Calculated properties

Ni₆ZnAl₈ (R3̄), Cu substituting for Al (CuAl) (11-fold site), 1 in 16 / DFT-r2SCAN / a-axis lattice constant 6.920 angstrom / lattice constant c 14.61 angstrom / average distance from the dopant site to its 11 nearest neighbors 2.629 angstrom / change in average atomic volume -0.518 %
C3NH5Br, sheet / DFT-r2SCAN / a-axis lattice constant 5.616 angstrom / b 8.928 angstrom / thickness d from the bottommost to the topmost atom 3.855 angstrom
ordered GaP₀.₂₅Sb₀.₇₅ (R3m), Sn substituting for Ga (SnGa) (site 1 of 4), 1 in 16 / DFT-r2SCAN / a-axis lattice constant 4.262 angstrom / lattice constant c 41.52 angstrom / average distance from the dopant site to its 4 nearest neighbors 2.718 angstrom / change in average atomic volume 2.165 %
OsOCl₂ (Immm) / r2SCAN+D3(BJ) / a-axis lattice constant 3.591 angstrom / b 3.687 angstrom / lattice constant c 11.11 angstrom [measured: a = 3.575 Å (on the paper's own axes)]
Pt₅NiGeSi₂ (I4̄m2) / DFT-r2SCAN / a-axis lattice constant 3.912 angstrom / lattice constant c 18.08 angstrom / density 13.96 g/cm3 / average nearest-neighbor distance 2.439 angstrom / minimum interatomic distance 2.409 angstrom
Nb₄W₂Mo₃ (P3̄m1), Hf substituting for Nb (HfNb) (14-fold site), 1 in 16 / DFT-r2SCAN / a-axis lattice constant 4.551 angstrom / lattice constant c 8.380 angstrom / average distance from the dopant site to its 14 nearest neighbors 2.998 angstrom / change in average atomic volume 0.398 %
VSe₂, atomically thin sheet / DFT-r2SCAN / a-axis lattice constant 3.347 angstrom / thickness d from the bottommost to the topmost atom 3.162 angstrom
Y₂ZnAl (Fm3̄m) / DFT-r2SCAN / a-axis lattice constant 7.181 angstrom
Nb₂MoGa₂ (P4/mbm) / DFT-r2SCAN / a-axis lattice constant 6.761 angstrom / lattice constant c 3.533 angstrom
SrSn₂Ge₂, slab cut parallel to the (112̄0) plane, about 10 Å thick (on the ordered crystal's own axes) / DFT-PBEsol / a-axis lattice constant 6.844 angstrom / b 8.289 angstrom / average nearest-neighbor distance 2.842 angstrom / thickness d from the bottommost to the topmost atom 7.320 angstrom
HgZn3S3Te (P3m1), I substituting for Te, 1 in 4 / DFT-r2SCAN / a-axis lattice constant 4.031 angstrom / lattice constant c 13.45 angstrom / average distance from the dopant site to its 4 nearest neighbors 2.807 angstrom / change in average atomic volume 1.448 %
Pd₅Au₆ (C2/m), Cd substituting for Pd (CdPd) (next to 6 Au and 6 Pd), 1 in 15 / DFT-r2SCAN / a-axis lattice constant 8.129 angstrom / b 10.64 angstrom / lattice constant c 4.719 angstrom / average distance from the dopant site to its 12 nearest neighbors 2.843 angstrom / change in average atomic volume 0.751 %
MnCu₃N (Pm3̄m) / DFT-r2SCAN / a-axis lattice constant 3.908 angstrom / density 7.223 g/cm3 / average nearest-neighbor distance 2.116 angstrom / average distance from Cu to its 2 nearest neighbors 1.954 angstrom / average distance from Mn to its 2 nearest neighbors 2.763 angstrom
MoAl₅ (P6₃22), Ru substituting for Al (RuAl) (site 2 of 3), 1 in 40 / DFT-r2SCAN / a-axis lattice constant 4.860 angstrom / lattice constant c 8.844 angstrom / average distance from the dopant site to its 12 nearest neighbors 2.733 angstrom / change in average atomic volume -0.389 %
NaBiHf₂O₆ (R3) / DFT-HSE06 / a-axis lattice constant 5.704 angstrom / lattice constant c 14.34 angstrom
AtCl3 (Cmc21) / rVV10 / a-axis lattice constant 6.520 angstrom / b 9.494 angstrom / lattice constant c 7.965 angstrom / density 4.261 g/cm3 / average nearest-neighbor distance 2.587 angstrom / mean nearest-neighbour distance of Cl 2.612 angstrom
β-W-type Nb₃In, Re substituting for In (ReIn), 1 in 8 / DFT-r2SCAN / a-axis lattice constant 5.289 angstrom / average distance from the dopant site to its 12 nearest neighbors 2.888 angstrom / change in average atomic volume -0.989 %
Ti₃WSi₈ (C222) / DFT-r2SCAN / a-axis lattice constant 8.202 angstrom / b 8.510 angstrom / lattice constant c 4.727 angstrom
Cd2SnGeAs4 (I-42m) / DFT-r2SCAN / a-axis lattice constant 5.905 angstrom / lattice constant c 12.29 angstrom
antiferrodistortive SrTiO₃, Y substituting for Sr (YSr), 1 in 8 / DFT-r2SCAN / a-axis lattice constant 5.487 angstrom / lattice constant c 7.854 angstrom / average distance from the dopant site to its 12 nearest neighbors 2.678 angstrom / change in average atomic volume -0.801 %
Ba4Ta2O9 (P63/m), Na substituting for Ba (site 2 of 3), 1 in 8 / DFT-r2SCAN / a-axis lattice constant 6.076 angstrom / lattice constant c 15.73 angstrom / average distance from the dopant site to its 6 nearest neighbors 2.330 angstrom / change in average atomic volume -5.500 %
ZrVAg (P4/nmm) / DFT-r2SCAN / a-axis lattice constant 3.090 angstrom / lattice constant c 11.20 angstrom / density 7.766 g/cm3 / average nearest-neighbor distance 2.757 angstrom / minimum interatomic distance 2.526 angstrom
Sc3In3AlN7 (R3m) / DFT-r2SCAN / a-axis lattice constant 3.197 angstrom / lattice constant c 54.46 angstrom
HfTe₂ (P6₃mc), Sc substituting for Hf (ScHf), 1 in 8 / r2SCAN+D3(BJ) / a-axis lattice constant 3.975 angstrom / lattice constant c 13.66 angstrom / average distance from the dopant site to its 6 nearest neighbors 2.897 angstrom / change in average atomic volume -0.410 %
InAsS₄ (I4̄) / DFT-r2SCAN / a-axis lattice constant 5.823 angstrom / lattice constant c 9.311 angstrom
ScNi₄Ga (F4̄3m), Co substituting for Ni (CoNi), 1 in 16 / DFT-r2SCAN / a-axis lattice constant 6.699 angstrom / average distance from the dopant site to its 6 nearest neighbors 2.356 angstrom / change in average atomic volume -0.150 %
Ta₈Co (I4/mmm) / DFT-r2SCAN / a-axis lattice constant 9.633 angstrom / lattice constant c 3.321 angstrom / density 16.24 g/cm3 / average nearest-neighbor distance 2.775 angstrom / minimum interatomic distance 2.756 angstrom
V₅Tl (Cmmm) / DFT-r2SCAN / a-axis lattice constant 4.468 angstrom / b 12.46 angstrom / lattice constant c 3.158 angstrom / density 8.672 g/cm3 / average nearest-neighbor distance 2.511 angstrom / average distance from V to its 2 nearest neighbors 2.466 angstrom
CaGe₂O₅ (Pbam), C substituting for O (CO) (site 3 of 4), 1 in 20 / DFT-HSE06 / a-axis lattice constant 7.412 angstrom / b 8.342 angstrom / lattice constant c 5.741 angstrom / average distance from the dopant site to its 3 nearest neighbors 1.947 angstrom / change in average atomic volume 2.177 %
AgNCO (Cmcm), Na substituting for Ag (NaAg), 25% Na / r2SCAN+D3(BJ) / a-axis lattice constant 3.747 angstrom / b 10.55 angstrom / lattice constant c 6.011 angstrom / average distance from the dopant site to its 2 nearest neighbors 2.311 angstrom / change in average atomic volume 0.998 %
AuAg₃In₈ (Pm3̄m) / DFT-r2SCAN / a-axis lattice constant 6.599 angstrom / density 8.317 g/cm3 / average nearest-neighbor distance 2.854 angstrom / minimum interatomic distance 2.852 angstrom
YNi2GeP (I4mm), As substituting for Ge, 1 in 5 / DFT-r2SCAN / a-axis lattice constant 3.932 angstrom / lattice constant c 9.625 angstrom / average distance from the dopant site to its 5 nearest neighbors 2.385 angstrom / change in average atomic volume -0.004 %